cubic calcium titanate (space group #221) by PBE => volume 11.7 Å³/atom; vs observed: CaTiO3 (Pnma): volume = 11.18 Å³/atom (298 K, diffraction)
Ga3InP3Sb (space group #25) by PBE => density of states within about 0.2 eV of the Fermi level 0.020 states/eV per atom
HfNbO4 (space group #166), -3% biaxial strain in the (0001) plane by PET-OMat-S (machine-learned potential) => volume 10.5 Å³/atom
Ge3N8Si3 (space group #174), +2.4% biaxial strain in the (0001) plane by HSE06 => computed smallest direct gap 4.153 eV
Ge7Sn (space group #156), -1.5% biaxial strain in the (0001) plane by GFN1-xTB (tight binding) => volume 24.8 Å³/atom
BiKO6Ti2 (space group #225), at 2 GPa by PBE => volume 11.9 Å³/atom
O2Se2TaV (space group #65) by r2SCAN (remark: doubtful: it includes the strain energy of another functional's geometry) => energy of formation -1.70 eV/atom
Cu2GaInO4 (space group #10) by RPBE => energy of formation -1.07 eV/atom
GeLaNO2 (space group #24) by SevenNet-l3i5 (machine-learned potential) => lowest optical phonon at the zone centre (negative if imaginary) -194.1 cm⁻¹
magnesium metagermanate (MgGeO3) (space group #155), +1.6% biaxial strain in the (11-20) plane by MACE-MPA-0 (machine-learned potential) => energy relative to the unstrained cell 4.930 meV/atom, mean in-plane stress, positive in tension 4.812 GPa
Co3Pd (space group #44), -1% uniaxial strain along [100] by MEAM (force field) => energy relative to the unstrained cell 1.171 meV/atom, uniaxial stress, positive in tension -3.059 GPa
CoPW4 (space group #124) by LDA (remark: doubtful: it includes the strain energy of another functional's geometry) => energy of formation -0.17 eV/atom
Co6Ge4NbSi2 (space group #187) by AM05 => volume 12.1 Å³/atom
SnZnO2 (space group P4mm), at 6 GPa by optB88-vdW+U (remark: doubtful) => hole mass (harmonic mean over directions) 0.494 m_e
AsGa2Sb (space group #115) by PBE => energy of formation -0.23 eV/atom
AlGa3P5Sb (space group #160) by PET-MAD-S 1.6 (machine-learned potential) (remark: without LO-TO splitting) => top optical phonon 452 cm-1
rock-salt NbC (space group Fm-3m) by r2SCAN => elastic constant C44 184.1 GPa, Poisson's ratio (Hill average) 0.218, longitudinal speed of sound in a polycrystal 8.811 km/s, transverse speed of sound in a polycrystal 5.289 km/s, elastic Debye temperature 777.5 K; vs observed: C44 = 150 GPa (rock salt, single crystal), Poisson's ratio = 0.22 (298 K), Debye temperature = 637 K (NaCl type, 298 K, diffraction, X-ray Debye-Waller factors)
TiSeTe, sheet by r2SCAN+SOC (remark: doubtful) => electron affinity 5.25 eV
AgAlO8Pt3 (space group #160), +2% biaxial strain in the (0001) plane by MACE-MPA-0+D3(BJ) (machine-learned potential) => energy relative to the unstrained cell 7.684 meV/atom, mean in-plane stress, positive in tension 5.105 GPa
ZrSi (space group P63/mmc), +1.6% biaxial strain in the (0001) plane by PBEsol => volume 20.4 Å³/atom; vs observed: unstrained ZrSi (Cmcm): volume = 17.49 Å³/atom (diffraction)
hexagonal lanthanum oxysulfide, -1.2% biaxial strain in the (11-20) plane by optB88-vdW => volume 19.8 Å³/atom; vs observed: unstrained La2O2S (P-3m1): volume = 19.70 Å³/atom (diffraction)
α-nickel(II) sulfide by rSCAN => computed band gap 0.00 eV; vs observed: band gap = 0.15 eV (hexagonal NiAs-type, low-temperature phase, single crystal, optical reflectivity)
Mg2S4SeZn3 (space group #160) by mBJ => hole mass (harmonic mean over directions) 0.568 m_e
InGa4N5 (space group R3m), +3% biaxial strain in the (0001) plane, other dimensions held by PBEsol => computed band gap 0.47 eV; vs observed: In0.20Ga0.80N (alloy, P63mc): band gap = 2.4 eV (film, 298 K, n-type, corrected for Fermi energy using interpolated electron mass, resonant Raman scattering)
CdNa2Se2 (space group #72), on the lattice of Na2ZnSe2 by PBEsol => lowest optical phonon at the zone centre (negative if imaginary) 55.10 cm⁻¹, mean electronic relative permittivity 5.568, long-wavelength refractive index (mean over directions) 2.360
MoO6TeZn, 2D sheet, on the lattice of CdTeMoO6 by r2SCAN (remark: doubtful) => hole mass (harmonic mean over directions) 2.937 m_e
Al6LuO12Y (space group #1) by PBE (remark: doubtful) => hole mass (harmonic mean over directions) 3.548 m_e
Ba2O6TiZr (space group #25), -1% biaxial strain in the (001) plane by rigid-ion Morse (force field) (remark: doubtful) => volume 13.7 Å³/atom
monoclinic tungsten trioxide (space group #14), +4.5% biaxial strain in the (001) plane, other dimensions held by PBE => energy relative to the unstrained cell 43.76 meV/atom, mean in-plane stress, positive in tension 8.936 GPa
WMo (space group Cmme), at 6 GPa by PBEsol (remark: without LO-TO splitting) => top optical phonon 268 cm-1
In3AlGaSb5 (space group Cm) by PBEsol => mean distance from the Sb site to its 4 nearest neighbours 2.757 Å
Mo2STe7W2, 2D sheet by PBE+D3(BJ) => density of states within about 0.2 eV of the Fermi level 0.294 states/eV per atom